Within PBEsol, Ba3SrHf4O12 (space group Amm2) (+3.6% biaxial strain in the (001) plane) (remark: without LO-TO splitting) is found to have a top optical phonon of 786 cm-1.

Within HSE06, delta-titanium nitride (+1% biaxial strain in the (111) plane) is found to have a volume of 9.4 Å³/atom. Experiment gives unstrained TiN (Fm-3m) a volume of 9.51 Å³/atom (diffraction).

Within PET-OMAD-S (machine-learned potential), AlBP2 (space group P3m1) (at 1.5 GPa) is found to have a mean lattice thermal conductivity at 300 K of 60.53 W/(m K), a lattice thermal conductivity across the c axis at 300 K of 64.53 W/(m K), a lattice thermal conductivity along the c axis at 300 K of 52.53 W/(m K) and a mean lattice thermal conductivity at 300 K with a single isotope of each element of 61.50 W/(m K).

Within PET-OMat-S (machine-learned potential), monoclinic ordered Pt3Si0.5Ge1.5 (space group C2/m) is found to have a shear modulus (Hill average) of 54.28 GPa, a Young's modulus (Hill average) of 147.3 GPa, a highest zone-centre vibration of the computed cell of 258.5 cm⁻¹, an energy of mixing from Pt3Ge2 and Pt3Si2 in the Cmcm structure of 11.70 meV/atom, a Poisson's ratio (Hill average) of 0.357 and a longitudinal speed of sound in a polycrystal of 4.101 km/s.

Within PBEsol, trigonal Zr2CrN (space group P-3m1) is found to have a volume of 15.2 Å³/atom.

Within PBEsol, trigonal SrSc2TiO6 (space group P-3m1) is found to have a mean electron mass of 2.10 m_e.

tetragonal Hf2MoRu (space group P4/mmm) was studied in vdW-DF-cx, where its density of states within about 0.2 eV of the Fermi level equals 0.978 states/eV per atom and its mean Fermi velocity equals 4.605 10⁵ m/s.

trigonal Sc3InY2N6 (space group P3m1) was studied in r²SCAN+SOC, where its energy of formation equals -1.69 eV/atom.

tetragonal WPtAu (space group I4mm) was studied in MACE-MPA-0 (machine-learned potential), where its bulk modulus equals 208 GPa.

Within r2SCAN, tetragonal Cu2AuAsSe4 (space group I-42m) is found to have a volume of 22.6 Å³/atom.

Within PBEsol, tetragonal Cu2HgSiS4 (space group I-42m) is found to have a bulk modulus of 85 GPa.

monoclinic Au2Al2SeS3 (space group C2) was studied in optB88-vdW+U, where its hole mass (harmonic mean over directions) equals 0.804 m_e.

orthorhombic Ge7C (space group Amm2) (+1.6% biaxial strain in the (001) plane) was studied in HSE06, where its density of states within about 0.2 eV of the Fermi level equals 0.069 states/eV per atom, its energy relative to the unstrained cell equals 4.821 meV/atom and its mean in-plane stress, positive in tension equals 2.291 GPa.

Within HSE06, orthorhombic HfSn2 (space group Cmcm) (-1.5% biaxial strain in the (001) plane) is found to have a lowest optical phonon at the zone centre (negative if imaginary) of 63.61 cm⁻¹.

delta-WN (space group P-6m2) (-1% biaxial strain in the (10-10) plane) was studied in PBEsol, where its density of states within about 0.2 eV of the Fermi level equals 0.480 states/eV per atom, its mean Fermi velocity equals 7.453 10⁵ m/s, its energy relative to the unstrained cell equals 5.389 meV/atom and its mean in-plane stress, positive in tension equals -8.811 GPa.

Within HSE06, CsAu2PSe4 (space group I222) (at 1.5 GPa) is found to have a calculated band gap of 2.07 eV.

Sc2N (space group P63mc) was studied in PBEsol, where its volume equals 15.7 Å³/atom.

Within PBEsol, trigonal CsLiGeF6 (space group P312) is found to have a shear modulus (Hill average) of 12.00 GPa, a Young's modulus (Hill average) of 31.27 GPa, an elastic constant C11 of 43.01 GPa, an elastic constant C12 of 18.06 GPa and an elastic constant C13 of 16.51 GPa.

rhombohedral MgLu2GeO6 (space group R-3) was studied in PBEsol, where its volume equals 10.9 Å³/atom.

Within HSE06, BeInAlSeS3 (space group P1) is found to have a volume of 21.7 Å³/atom.

Within r2SCAN, triclinic iron tetranitride (FeN4) (space group P-1) (-3% biaxial strain in the (001) plane, other dimensions held) is found to have a mean distance to the nearest neighbour of 1.427 Å, a shortest distance from N to its first shell of neighbours of 1.308 Å and a longest distance from N to its first shell of neighbours of 1.472 Å.

trigonal Pt5S3Se5Te2 (space group P3m1) (-3% biaxial strain in the (0001) plane) was studied in r²SCAN-L, where its density of states within about 0.4 eV of the Fermi level equals 0.220 states/eV per atom.

Within r2SCAN, rhombohedral barium hexafluorotitanate (BaTiF6) (space group R-3m) (+2.4% uniaxial strain along [11-20]) is found to have a lattice constant a of 7.411 Å, a lattice constant c of 7.196 Å, a density of 4.288 g/cm³, a mean distance to the nearest neighbour of 1.981 Å, a shortest distance from Ti to its first shell of neighbours of 1.871 Å and a longest distance from Ti to its first shell of neighbours of 1.874 Å. Experiment gives unstrained BaTiF6 (R-3m) a = 7.368, c = 7.252 Å (single crystal, single-crystal X-ray diffraction).

orthorhombic Ba2FeO3 (space group Immm) was studied in PBEsol, where its bulk modulus equals 95 GPa.

Within LDA, rhombohedral Hg3ZnSTe3 (space group R3m) is found to have a volume of 29.7 Å³/atom.

trigonal Ge2As2Te5 (space group P-3m1) (-2.25% uniaxial strain along [11-20], other dimensions held) was studied in r²SCAN+rVV10 (remark: without LO-TO splitting), where its top optical phonon equals 200 cm-1.

Within r2SCAN, tetragonal YAg2Zn2 (space group I4/mmm) (+2.4% biaxial strain in the (110) plane) is found to have a lattice constant a of 4.114 Å, a lattice constant c of 11.69 Å, a density of 7.314 g/cm³, a mean distance to the nearest neighbour of 2.675 Å, a shortest distance from Ag to its first shell of neighbours of 2.659 Å and a longest distance from Ag to its first shell of neighbours of 2.968 Å.

Within r2SCAN, Nb4Pt (space group Fmmm) (on the lattice of Nb4Ni) is found to have a density of states within about 0.2 eV of the Fermi level of 0.950 states/eV per atom.

Within PET-OMat-S (machine-learned potential), rhombohedral KNaBa2Br6 (space group R3) (+1.5% biaxial strain in the (0001) plane, other dimensions held) is found to have an energy relative to the unstrained cell of 1.901 meV/atom and a mean in-plane stress, positive in tension of 0.469 GPa.

cubic PdAl (space group P213) (+2% biaxial strain in the (001) plane) was studied in r2SCAN (remark: without LO-TO splitting), where its top optical phonon equals 334 cm-1.

Within PBEsol, ZrNi4Ag (space group F-43m) (+1.2% biaxial strain in the (001) plane) is found to have a resistivity times mean free path, ρλ (along c) of 12.18 10⁻¹⁶ Ω m², an energy relative to the unstrained cell of 3.525 meV/atom and a mean in-plane stress, positive in tension of 3.591 GPa.

Within r2SCAN, ZrGeO4 (space group Cmmm) is found to have a mean electronic relative permittivity of 4.490 and a long-wavelength refractive index (mean over directions) of 2.119.